[PBEsol] Mn3O4 in Fdd2: magnetic moment = 0.00 μ_B/atom [experimental value: Mn3O4 (body-centred tetragonal, I41/amd): saturation moment per atom 0.264 μB]
[PBEsol] tetragonal FeGa₂Te₄ in P4̄2m, (001)-plane biaxial strain: +2% (remark: not the ground state): magnetic moment = 0.55 μ_B/atom
[rev-vdW-DF2] hexagonal SnReS₂Te₂ in P6̄m2: magnetic moment = 0.00 μ_B/atom
[PBEsol] rock-salt CrN in Fm3̄m (remark: not the ground state): magnetic moment = 0.97 μ_B/atom
[PBEsol] Cs2Cu2Cl3Br3 in Cm, +1.6% uniaxial strain along [010], other dimensions held (remark: doubtful): magnetic moment = 0.20 μ_B/atom
[PBEsol] hexagonal CoAg in P6̄m2, uniaxial [11̄00] strain of -2.4%: magnetic moment = 0.87 μ_B/atom
[PBE+U] tetragonal NaNiCrF₆ in P4₂nm: magnetic moment = 0.56 μ_B/atom
[LAK] rhombohedral Mn₃FeGe₄ in R3, pressure: 4 GPa: magnetic moment = 1.16 μ_B/atom
[r2SCAN] cubic SrCo₃Ir₄O₁₂ in Im3̄: magnetic moment = 0.25 μ_B/atom
[r2SCAN] tetragonal ThCo₂Sn₂ in P4/nmm, AFM, alternating (100) planes: magnetic moment = 0.00 μ_B/atom
[LDA] tetragonal RuCo₂Ni in P4/mmm: magnetic moment = 0.70 μ_B/atom
[PBE] calcite-type MnCO₃, (101̄0)-plane biaxial strain: +1%: magnetic moment = 0.00 μ_B/atom
[LDA (VWN)] AgCrSe2 in R3m, spins ferromagnetic: magnetic moment = 0.75 μ_B/atom [experimental value: AgCrSe2 (hexagonal delafossite-type, polar R3m): saturation moment per atom 0.7 μB (single crystal, in a saturating field, pulsed-field magnetization)]
[PBE] tetragonal WTiO₄ in P4̄m2: magnetic moment = 0.07 μ_B/atom
[PBEsol] rhombohedral Mn₂Co₄GaSi in R3̄m: magnetic moment = 1.13 μ_B/atom
[PW91] cubic Mn₆IrFeN₂ in Fm3̄m: magnetic moment = 0.53 μ_B/atom
[PW91] MnBi₂S₂Te₂, nanosheet: magnetic moment = 0.71 μ_B/atom
[BLYP] tetragonal La₂FeAlO₆ in P4/mmm, pressure: 10 GPa (remark: doubtful): magnetic moment = 0.21 μ_B/atom
[PBEsol] tetragonal SrCaHfIrO₆ in I4̄: magnetic moment = 0.09 μ_B/atom
[PBE+U] trigonal BaAgVF₆ in P3̄1c: magnetic moment = 0.22 μ_B/atom
[PBE] trigonal LiFeS₂ in P3̄m1, [0001], [11̄00] shear strain component = +1.8%: magnetic moment = 0.25 μ_B/atom
[PBE] tetragonal Fe₇Co₄Ni₃ in P4/mmm, +2% strain along the [001] axis, no transverse cell relaxation: magnetic moment = 2.00 μ_B/atom
[WC] cubic Fe₃Li in Pm3̄m: magnetic moment = 1.41 μ_B/atom
[PBEsol] monoclinic Ca₂FeSbO₆ in P2₁/m, pressure: 4.5 GPa (remark: not the ground state): magnetic moment = 0.46 μ_B/atom
[PBEsol] PbVO3 in P4mm: magnetic moment = 0.00 μ_B/atom
[r2SCAN] Na6Li2Fe5O10 in Cm: magnetic moment = 0.78 μ_B/atom
[PBE] orthorhombic IrCuF₈ in Imm2, uniaxial [100] strain of -1.5%: magnetic moment = 0.20 μ_B/atom
[PBEsol] tetragonal Fe₂Co₃Ni₃ in P4mm, +4.5% biaxial (110) strain at constant perpendicular cell length: magnetic moment = 1.53 μ_B/atom
[PBE] CaMnPb2 in I-4m2, +1% biaxial strain in the (001) plane: magnetic moment = 0.00 μ_B/atom
[LDA] tetragonal Mn₂As in P4/nmm, AFM, alternating (110) planes: magnetic moment = 0.43 μ_B/atom
[r2SCAN] triclinic MnZrSiO₅ in P1̄: magnetic moment = 0.00 μ_B/atom
[LDA] MnCoPtCu in Pmmm: magnetic moment = 1.33 μ_B/atom